Calculated properties

chalcopyrite GaAgSe₂ by DFT (r2SCAN) (remark: without LO-TO splitting) -> ω_max(Γ) 240 cm^-1 [experimental value: highest zone-centre phonon 252 cm⁻¹ (by infrared spectroscopy)]
tetragonal Al₂NP [P4̄m2] by DFT-PBEsol (remark: without LO-TO splitting) -> ω_max(Γ) 621 cm^-1